Computed values

hybrid DFT (HSE06) run on MgTiP₂O₈ [C2/m] finished: calculated smallest valence-to-conduction band gap at the same k-point = 3.690 eV
DD-PBE0 run on YAu₃O₆ [P-1], with the lattice vectors of ScAu₃O₆ finished: calculated smallest valence-to-conduction band gap at the same k-point = 2.596 eV
DFT (PBEsol) run on CuTlSe₂ [P-4m2] (remark: without LO-TO splitting) finished: ω_max(Γ) = 191 cm⁻¹
DFT (r2SCAN) run on Cd₃SnTe₄ [Pm-3m] finished: electronic density of states near the Fermi level (within about 0.2 eV) = 0.174 states/eV per atom
GLLB-SC run on ordered GeSe₀.₅Te₀.₅, two-dimensional structure, uniaxial strain ε_xx = +1.5%, x ∥ shortest lattice vector finished: orientationally averaged effective hole mass (harmonic average) = 0.138 m₀
DFT-LDA run on TaMoCo3Cu [R3m] (remark: doubtful) finished: E_form = -0.1 eV atom⁻¹
DFT (r2SCAN) run on Ru2PdNi3GeSi2 [Ama2] finished: electronic density of states near the Fermi level (within about 0.4 eV) = 0.573 states/eV per atom, configurational energy relative to the ordered Amm2 structure containing 67% unlike pairs = -0.995 meV atom⁻¹
DFT (r2SCAN) run on TaPt₃ [Pm-3m], -1% isotropic strain within the (110) plane finished: calculated band gap E_g = 0.0 eV
PBEsol+DMFT run on NiCo₄Ge₂ [R-3m] finished: largest local d moment surviving at long times in the paramagnet = 0.314 μB, largest equal-time local magnetic moment of any d shell = 1.425 μB, m*/m_band = 1.671
hybrid DFT (HSE06) run on Ga₂Al₄P₃Sb₃ [P-4m2], -3.6% isotropic strain within the (001) plane (remark: doubtful) finished: orientationally averaged effective hole mass (harmonic average) = 0.221 m₀
DFT (r2SCAN) run on TiNi₂Ga [P4/mmm], -1.6% isotropic strain within the (001) plane finished: a = 2.974 Å, lattice parameter c = 5.688 Å, mass per unit volume = 7.758 g cm⁻³, nearest-neighbor distance averaged over all atoms = 2.533 Å, minimum first-shell distance around Ni = 2.528 Å, longest Ni–neighbour distance in the first coordination sphere = 2.974 Å
hybrid DFT (HSE06) run on Fe₄CoNi₁₅ [P4/mmm], [110] axis strained uniaxially by -1% finished: electronic density of states near the Fermi level (within about 0.4 eV) = 0.253 states/eV per atom, spin polarisation in the vicinity of the Fermi level = -21.85 %, max. atomic spin moment m_s = 3.501 μB
SevenNet-0 (machine-learned potential) run on Mg₄RhPd₂Ag [R-3m], +1.5% isotropic strain within the (11-20) plane finished: strain-induced change in total energy = 2.833 meV atom⁻¹, ⟨σ_∥⟩ (tension positive) = 1.807 GPa
PET-MAD-S 1.6 (machine-learned potential) run on Sc4Ru3Pd [I41/amd] finished: bulk elastic modulus = 123 GPa
PET-OMat-S (machine-learned potential) run on Al₂B₃As₃Sb₂ [Imm2], [010] axis strained uniaxially by +3% finished: strain-induced change in total energy = 6.536 meV atom⁻¹, uniaxial stress (+ tensile, − compressive) = 3.526 GPa
HSE12s run on Au₂AgSn [P4/mmm] finished: lowest optical phonon frequency at Γ (imaginary shown as negative) = 59.70 cm⁻¹
GLLB-SC run on FeSi2 [Cmce], -3% biaxial strain in the (010) plane, other dimensions held finished: orientationally averaged effective hole mass (harmonic average) = 0.275 m₀ [measured: unstrained FeSi2 (Cmce): hole mass = 0.9 m_e (multi-band fit to Udono's measured conductivity)]
HSE06+D3(BJ) run on C₆H₁₄N₂Te₁₀ [P-1], under uniaxial strain of -2.4% in the [100] direction, other dimensions fixed finished: calculated smallest valence-to-conduction band gap at the same k-point = 1.517 eV
MS-B86bl run on Sn₃Cu₂AgS₈ [R-3m] finished: electronic density of states near the Fermi level (within about 0.4 eV) = 0.326 states/eV per atom
AM05 run on ZnAuAlTe₄ [I-4] (remark: doubtful: it includes the strain energy of another functional's geometry) finished: E_form = 0.0 eV atom⁻¹
LAK run on Ni₃SbI₃ [Pm], with the lattice vectors of Zn₃SbI₃ finished: magnetic moment = 0.6 μB per atom
DFT (r2SCAN) run on AgKMnTe₂ [I-4m2] finished: orientationally averaged effective hole mass (harmonic average) = 0.568 m₀, max. atomic spin moment m_s = 4.226 μB
DFT (r2SCAN) run on Mg₄Sc₆HfZr [I4/mmm], (001) plane strained biaxially by +2%, remaining dimensions unchanged finished: electronic density of states near the Fermi level (within about 0.4 eV) = 1.033 states/eV per atom, strain-induced change in total energy = 7.048 meV atom⁻¹, ⟨σ_∥⟩ (tension positive) = 2.350 GPa
HISS run on B1 lanthanum monobismuthide finished: calculated band gap E_g = 0.0 eV [measured: band gap = 0 eV (NaCl type, a metal, no gap)]
DFT-LDA run on YScN₂ [R-3m] (remark: doubtful: it includes the strain energy of another functional's geometry) finished: E_form = -2.1 eV atom⁻¹
DFT (PBEsol) run on CaSnN2 [P4/nmm] (remark: doubtful: the cell is unstable against strain in DFT) finished: second-order elastic constant C11 = 73.97 GPa, second-order elastic constant C12 = 199.6 GPa, second-order elastic constant C13 = 59.08 GPa, second-order elastic constant C33 = 217.4 GPa, second-order elastic constant C44 = 36.64 GPa
DFT (r2SCAN) run on Cu₂ScAlSe₄ [Aem2] finished: V/N = 23 A^3/atom
PET-MAD-S 1.6 (machine-learned potential) run on B₂PN [I-42d] finished: V/N = 9 A^3/atom
r2SCANh run on In₂Al₄As₅Bi [P3m1] finished: calculated band gap E_g = 0.7 eV
DFT (PBEsol) run on Ag₃PO₄ (silver(I) phosphate) [Pnma] finished: V/N = 14 A^3/atom [measured: Ag3PO4 (P-43n): volume = 13.68 Å³/atom (diffraction)]
MACE-MPA-0 (machine-learned potential) run on HfNi6Ge6 [P6/mmm] finished: bulk elastic modulus = 150 GPa
r2SCAN+rVV10 run on HfPtS₃Te [P3m1], [0001] axis strained uniaxially by +1.5% finished: median of the energy distribution of optical transitions = 3.122 eV, strain-induced change in total energy = 0.360 meV atom⁻¹, uniaxial stress (+ tensile, − compressive) = 0.413 GPa